Computed values

Compound & Symmetry & Functional & Remark & Calculated bandgap energy [eV] & lab value \\
\hline
PtZn$_{2}$Si & I4$_{1}$/amd, #141 & r2SCANh & - & 0.2 & - \\
Na2AuBi & Cmcm & hybrid DFT (HSE06) & - & 0.7 & - \\
Te$_{2}$Se & R3m, #160 & HSE06+D3 & - & 0.7 & - \\
SrLaCuS3 & Pnma & hybrid DFT (HSE06) & - & 2.0 & SrLaCuS3 (alloy, Pnma): band gap 1.86 eV (diffuse reflectance) \\
Ca$_{3}$Fe$_{2}$O$_{7}$ & Cmc2$_{1}$, #36 & hybrid DFT (HSE06) & - & 0.0 & - \\
SrMgZnN$_{2}$ & P3, #143 & hybrid DFT (HSE06) & - & 2.1 & - \\
Dy$_{6}$SbO$_{12}$ & R$\bar{3}$, #148 & DFT (r2SCAN) & 4f levels left out & 0.6 & - \\
PbSnGeTe3 & P3m1 & r2SCAN+rVV10 & - & 0.6 & - \\
La4PtCSe2 & R-3m, no. 166 & DFT (r2SCAN) & - & 0.0 & - \\
BaNiO3 & Pnma & hybrid DFT (HSE06) & - & 3.3 & - \\
CuTeSeI & P2$_{1}$/c, #14 & r2SCAN+rVV10 & - & 1.2 & - \\
LiZnNbO$_{4}$ & Imma, #74 & r2SCANh & - & 3.2 & - \\
Ga4SnSb2Se & I-42m & G0W0 with spin-orbit coupling & - & 0.5 & - \\
ZnAlBiTe & R3m, #160 & G0W0 with spin-orbit coupling & - & 0.7 & - \\
BeGeSb$_{2}$ & I$\bar{4}$2d, #122 & hybrid DFT (HSE06) & - & 0.5 & - \\
Cd$_{3}$Ga$_{2}$Si$_{2}$As$_{4}$S$_{4}$ & P$\bar{4}$, #81 & TASK & - & 2.3 & - \\
In$_{2}$B$_{3}$Se$_{3}$ & P$\bar{1}$, #2 & hybrid DFT (HSE06) & - & 1.9 & - \\
CuAuGa$_{2}$Te$_{4}$ & I$\bar{4}$, #82 & hybrid DFT (HSE06) & - & 0.8 & - \\
LiSiC2 & I41/a & DFT (r2SCAN) & - & 1.1 & - \\
Ta$_{2}$O$_{5}$ & Pmmn, #59 & hybrid DFT (HSE06) & - & 3.9 & Ta2O5 (phase not stated): band gap 4.0 eV (n-type) \\
ZrWRe$_{2}$N$_{6}$ & R3, #146 & hybrid DFT (HSE06) & - & 0.0 & - \\
K$_{3}$V$_{5}$O$_{14}$ & P$\bar{1}$, #2 & r2SCAN+rVV10 & - & 2.6 & - \\
TlInGa2P4 & I-4 & hybrid DFT (HSE06) & - & 1.4 & - \\
ZnThN2 & P63/mmc & hybrid DFT (HSE06) & - & 2.7 & - \\